First-principles data

r²SCAN+DMFT at 600 K with a fixed double counting gives IrYSi (Pnma, no. 62) a proportion of states on the magnetic ions at the poorer edge of the DMFT band gap, defined as 0 if the gap is absent or set by a broad band of 0.00 %.
r2SCAN predicts that FeNbB (P-62m, no. 189) has a mass per unit volume of 7.95 g cm⁻³, a decomposition energy ΔEd (compound minus competing phases) of 60 meV atom⁻¹, an E_coh of 6.25 eV per atom and a total DOS at the Fermi energy of 0.40 per eV per atom.
r2SCAN gives Hf4Ca4O11 (Pm, no. 6) a total magnetic moment per atom of 0.00 Bohr magnetons per atom.
G0W0 from r²SCAN predicts that GaTeCl (Pnnm, no. 58) has a theoretical smallest vertical QP gap minus fundamental QP gap (G₀W₀ without e–h interaction) of 0.02 eV.
diffusion Monte Carlo on cohesion (with LDA's fixed nodes, against r²SCAN) gives NaMgSb (P4/nmm) a change in cohesive energy on going from DFT to diffusion QMC of -0.07 eV per atom.
r2SCAN gives Ni2Ca3Ge3 (Cmcm, no. 63) an average volume per atom of 19.8 Å³/atom.
r²SCAN+rVV10 gives wurtzite lithium bromide an average volume per atom of 24.5 Å³/atom. Experimentally, LiBr (Fm-3m) has a volume of 20.81 Å³/atom (diffraction).
r2SCAN predicts that mercury(II) molybdate (HgMoO4) (I4_1/a, no. 88) has a total magnetic moment per atom of 0.00 Bohr magnetons per atom.
the RPA on formation and cohesion (on r²SCAN's orbitals) predicts that Y2ZrN3 (C2/m) has an E_coh (RPA) of 6.71 eV per atom.
r2SCAN predicts that V5P2N (Pbam, no. 55) has a bulk modulus B of 235 GPa.
HSE06 gives Ag2GeS3 (Cmc2_1, no. 36) a theoretical E_gap of 1.65 eV. As measured, Ag2GeS3 (Cmc21) has a band gap of 1.98 eV (optical absorption edge).
PBEsol+DMFT at 600 K with a fixed double counting predicts that Ni4Sb (I4/m, no. 87) has a proportion of states on the magnetic ions at the poorer edge of the DMFT band gap, defined as 0 if the gap is absent or set by a broad band of 0.00 %.